Calculated properties

Q: What does DFT (LDA) give for WTiMoS<sub>6</sub> (P3m1)?
A: The electronic density of states near the Fermi level (within about 0.4 eV) is 0.199 states/eV per atom.

Task: estimate the DFT-PBEsol result for a (11-20)-oriented surface of Hf<sub>2</sub>CH (R-3m) (thickness t = 8.2 Å).
Answer: distance between the top and bottom atomic planes of the slab 6.527 Å and shortest interatomic contact 2.103 Å

Q: What does DFT-PBE give for a (100)-oriented surface of titanium orthosilicate (Cmmm) (thickness t = 9.5 Å)?
A: The EA is 6.80 eV.

Q: What does DFT-PBE give for a (11-20)-oriented surface of SnGeSi<sub>4</sub> (P3m1) (6.1 Å film with H-terminated surfaces)?
A: The excess energy per unit surface area vs. the bulk and free H<sub>2</sub> molecules is 0.127 J m-2.

Task: estimate the r2SCAN+D3(BJ) result for an isolated sheet of ordered Ta<sub>0.75</sub>Nb<sub>0.25</sub>S<sub>2</sub> (P-3m1) (number of layers: 2).
Answer: theoretical VBM–CBM gap 0.00 eV

Task: estimate the DFT-PBE result for Al<sub>3</sub>PAs<sub>2</sub> (P3m1) (remark: doubtful: it includes the strain energy of another functional's geometry).
Answer: E<sub>form</sub> -0.55 eV/atom

Q: What does rev-vdW-DF2 give for the (010) surface of Ge3SSeTe (Cm) (4.0 Å film) (remark: doubtful: it includes the strain energy of another functional's geometry)?
A: The surface energy per unit area is 0.35 J m-2.

Q: What does DFT-PBEsol give for a (110)-oriented surface of RuAl<sub>2</sub>Co (Fm-3m) (thickness t = 4.1 Å)?
A: The surface energy per unit area is 2.62 J m-2.

Q: What does DFT-PBEsol give for a (10-10)-oriented surface of delta′-niobium mononitride (P6<sub>3</sub>/mmc) (thickness t = 5.1 Å)?
A: The surface energy per unit area is 2.50 J m-2.

Task: estimate the PBE+D3(BJ) result for an isolated sheet of Janus PtSSe (number of layers: 2) (remark: doubtful).
Answer: ionization energy 5.70 eV

Task: estimate the PET-OMat-S (machine-learned potential) result for HfSiC<sub>2</sub> (P3m1) (remark: doubtful: the cell is unstable against strain in DFT).
Answer: elastic stiffness coefficient c<sub>44</sub> 6.27 GPa

Task: estimate the DFT-PBEsol result for ordered PbS<sub>0.75</sub>Se<sub>0.25</sub> (R-3m).
Answer: E<sub>form</sub> -0.56 eV/atom

Q: What does SevenNet-0 (machine-learned potential) give for Ta2Nb4CN2 (C2)?
A: The E<sub>form</sub> is -0.78 eV/atom.

Task: estimate the DFT-PBEsol result for a (0001)-oriented surface of AlGaO<sub>3</sub> (R-3) (thickness t = 4.4 Å).
Answer: EA 3.11 eV

Q: What does DFT (LDA) give for a (110)-oriented surface of iridium (thickness t = 4.1 Å)?
A: The workfunction is 5.22 eV.
In the lab, it shows a work function of 5.42 eV (fcc, single crystal, (110) face, field emission retarding potential).

Task: estimate the SCAN result for potassium hexafluorotitanate(IV) (P-3m1).
Answer: atomic volume 14.1 A^3/atom
As measured, it has a volume of 14.63 Å³/atom (diffraction).